First-principles data

## Ir1 Pt1 Si2 (#31)
r2SCAN results
a-axis lattice constant: 3.549 Å
unit-cell parameter b: 5.449 Å
c lattice constant: 6.051 Å
volumetric mass density: 12.59 g/cm3
mean distance to the closest neighbouring atom: 2.403 Å
minimum distance between any two atoms: 2.403 Å

## C5 Mo2 Ta3 (#12), Zr dopant on a Ta site (Zr_{Ta}) (site 1 of 2), substitution level 1/9
PBEsol results
a-axis lattice constant: 10.37 Å
unit-cell parameter b: 3.121 Å
c lattice constant: 7.703 Å
average distance from the impurity site to the 6 nearest atoms: 2.257 Å
relative change in volume per atom: 0.936 %

## Ge3 N8 Si3 (#6)
PBE results
a-axis lattice constant: 7.866 Å
unit-cell parameter b: 3.014 Å
c lattice constant: 7.895 Å

## Cd1 S3 Se1 Zn3 (#6), Bi dopant on a Se site (Bi_{Se}), ε_biaxial = +1%, strain plane (001) in the ordered-cell basis, doping level 1/4
PBEsol results
a-axis lattice constant: 6.501 Å
unit-cell parameter b: 3.942 Å
c lattice constant: 6.830 Å
average distance from the impurity site to the 4 nearest atoms: 2.652 Å
relative change in volume per atom: 1.493 %

## C4 Mo1 Si3 (#8), P dopant on a Si site (P_{Si}) (site 5 of 6), substitution level 1/12
PBE results
a-axis lattice constant: 20.84 Å
unit-cell parameter b: 3.143 Å
c lattice constant: 5.509 Å
average distance from the impurity site to the 4 nearest atoms: 1.868 Å
relative change in volume per atom: -0.445 %

## GeSi7 (R3), Bi substituting for Ge, 1 in 4
r2SCAN results
a-axis lattice constant: 9.535 Å
c lattice constant: 5.790 Å
average distance from the impurity site to the 4 nearest atoms: 2.687 Å
relative change in volume per atom: 2.039 %

## As2 Ca1 Co2 (#139)
PBEsol results
a-axis lattice constant: 3.953 Å
c lattice constant: 10.09 Å
volumetric mass density: 6.483 g/cm3
mean distance to the closest neighbouring atom: 2.460 Å
minimum distance between any two atoms: 2.299 Å
expt.: c = 10.273 Å (ThCr2Si2-type collapsed tetragonal, x-ray diffraction)

## Al3 Ga1 Sb4 (#1)
PBE results
a-axis lattice constant: 4.408 Å
unit-cell parameter b: 7.623 Å
c lattice constant: 7.626 Å

## C1 N1 Ti2 (#166), O dopant on a C site (O_{C}), substitution level 1/7
PBEsol results
a-axis lattice constant: 3.003 Å
c lattice constant: 14.72 Å
average distance from the impurity site to the 6 nearest atoms: 2.190 Å
relative change in volume per atom: -0.179 %

## BST50 (#160), vanadium dopant on a Ti site (site 1 of 2), substitution level 1/8
PBEsol results
a-axis lattice constant: 5.550 Å
c lattice constant: 13.60 Å
average distance from the impurity site to the 6 nearest atoms: 1.925 Å
relative change in volume per atom: -1.252 %

## Bi1 Cs2 F6 Na1 (#123)
PBEsol results
a-axis lattice constant: 4.562 Å
c lattice constant: 9.548 Å

## YNi2Si2 (I4/mmm)
PBEsol results
a-axis lattice constant: 3.923 Å
c lattice constant: 9.453 Å
expt.: a = 3.955, c = 9.568 Å (powder, X-ray diffraction)

## Pb2SnSe3 (P-3m1), Te substituting for Se (next to 6 Pb), 1 in 12
r2SCAN results
a-axis lattice constant: 4.353 Å
c lattice constant: 10.69 Å
average distance from the impurity site to the 6 nearest atoms: 3.181 Å
relative change in volume per atom: 1.492 %

## Ge1 N4 Si2 (#9), C dopant on a N site (C_{N}) (site 4 of 4), substitution level 1/16
PBEsol results
a-axis lattice constant: 6.562 Å
unit-cell parameter b: 9.325 Å
c lattice constant: 5.730 Å
average distance from the impurity site to the 3 nearest atoms: 1.851 Å
relative change in volume per atom: 1.166 %

## Ge3 Si4 Sn1 (#156), Sb dopant on a Si site (Sb_{Si}) (next to 4 Si), substitution level 1/16
PBEsol results
a-axis lattice constant: 4.034 Å
c lattice constant: 13.15 Å
average distance from the impurity site to the 4 nearest atoms: 2.615 Å
relative change in volume per atom: 2.029 %

## Ga3AlAsP2Sb (Aem2), Si substituting for Al, 1 in 4
PBEsol results
a-axis lattice constant: 8.008 Å
unit-cell parameter b: 8.102 Å
c lattice constant: 11.14 Å
average distance from the impurity site to the 4 nearest atoms: 2.342 Å
relative change in volume per atom: -0.495 %

## Fe6PtGe (P4/mmm)
PBE results
a-axis lattice constant: 3.766 Å
c lattice constant: 7.035 Å
volumetric mass density: 10.03 g/cm3
mean distance to the closest neighbouring atom: 2.556 Å
mean separation ⟨d⟩ between germanium and its 12 closest neighbors: 2.578 Å

## Cd1 Hg1 Te6 Zn4 (#156)
PBE results
a-axis lattice constant: 4.462 Å
c lattice constant: 22.15 Å

## ZnSiP2 (P3m1)
PBE results
a-axis lattice constant: 3.791 Å
c lattice constant: 6.288 Å
volumetric mass density: 3.298 g/cm3
mean distance to the closest neighbouring atom: 2.267 Å
minimum distance between any two atoms: 2.193 Å
expt.: ZnSiP2 (I-42d): density 3.39 g/cm³ (X-ray)

## Mg1 O8 W2 Zn1 (#3), Nb dopant on a W site (Nb_{W}) (site 2 of 2), substitution level 1/4
PBE results
a-axis lattice constant: 4.738 Å
unit-cell parameter b: 5.807 Å
c lattice constant: 5.000 Å
average distance from the impurity site to the 6 nearest atoms: 2.029 Å
relative change in volume per atom: 0.828 %

## YPtCu4 (F-43m)
LDA results
a-axis lattice constant: 6.886 Å

## 4H-zinc sulfide, In dopant on a Zn site (In_{Zn}) (site 2 of 2), 6.25% In-doped
r2SCAN results
a-axis lattice constant: 3.839 Å
c lattice constant: 12.63 Å
average distance from the impurity site to the 4 nearest atoms: 2.580 Å
relative change in volume per atom: 2.895 %

## iridium oxide (#205)
r2SCAN results
a-axis lattice constant: 4.881 Å

## As1 S1 Se2 Tl3 (#8)
PBE results
a-axis lattice constant: 7.866 Å
unit-cell parameter b: 10.08 Å
c lattice constant: 6.372 Å